FeTeI (Pmn21) by r2SCAN+rVV10 => E_f -0.10 eV/atom
Th2Ti2Fe15 (R-3m) by r²SCAN => E_f -0.04 eV/atom
Sn4As3 (R-3m) by GGA-PBE => E_f -0.08 eV/atom
CuPN2 (P-4m2) by r²SCAN => E_f -0.09 eV/atom
UO2Br (Cmcm) by r2SCAN+rVV10 => E_f -2.95 eV/atom
Ba2BC2N2(CN) (P21/m) by r²SCAN => E_f -0.47 eV/atom
NdTe2 (neodymium ditelluride) (I4/mmm) by GGA-PBE => E_f -1.22 eV/atom
AuGaP2S6 (R3) by r²SCAN => E_f -0.34 eV/atom
chalcopyrite LiInSe2 (I-42d) by r²SCAN => E_f -1.05 eV/atom
KVF3 (Cmc21) by r2SCAN+U => E_f -3.03 eV/atom
Cs3CdBrCl4 (I4/mcm) by r2SCAN+rVV10 => E_f -1.99 eV/atom
K2ThO3 (C2/m) by r²SCAN => E_f -2.81 eV/atom
Ti4Nb5O9 (Pmmm) by r²SCAN => E_f -2.45 eV/atom
Te2SO7 (Pmn21) by r²SCAN => E_f -1.21 eV/atom
K3AuO2 (P42/mnm) by GGA-PBE => E_f -1.04 eV/atom
Lu2BiS3Cl3 (Pmmn) by r2SCAN+D4 => E_f -1.89 eV/atom
KAlO2 (potassium aluminate) (Pna21) by GGA-PBE => E_f -2.54 eV/atom; vs experiment: KAlO2 (Pbca): formation enthalpy -1141 kJ/mol (298 K)
Bi-IV (Cmce) by r2SCAN+rVV10 => E_f 0.12 eV/atom
NaLaMnH7 (P-421m) by GGA-PBEsol => E_f -0.37 eV/atom
LiBeP (P63mc) by LAK => E_f -0.57 eV/atom
Ba2LaGaTe5 (Cmc21) by r2SCAN+rVV10 => E_f -1.58 eV/atom
LaSc2N3 (P-3m1) by r²SCAN => E_f -1.78 eV/atom
MnFe3Co2 (P-3m1) by r²SCAN => E_f -0.10 eV/atom
V3Si (trivanadium silicide) (P63/mmc) by GGA-PBE => E_f -0.29 eV/atom; vs experiment: V3Si (Pm-3n): formation enthalpy -150.62 kJ/mol (298 K)
KPd2O3 (R-3m) by r2SCAN+rVV10 => E_f -0.94 eV/atom
FeVF4 (Cmmm) by r2SCAN+U => E_f -2.76 eV/atom
Li2CdGeO4 (I-42m) by r2SCANh => E_f -1.93 eV/atom
ilmenite CoMnO3 by GGA-PBE => E_f -1.35 eV/atom
K2NiCoF6 (P4/mmm) by GGA-PBE => E_f -2.20 eV/atom
Sr2Ir3Zn (P63/mmc) by r²SCAN => E_f -0.30 eV/atom
PbV2O6 (lead metavanadate) (Pnma) by r²SCAN => E_f -2.29 eV/atom; vs experiment: formation enthalpy -1842 kJ/mol (room-temperature solution calorimetry)
CoZn (Fd-3m) by r²SCAN => E_f 0.04 eV/atom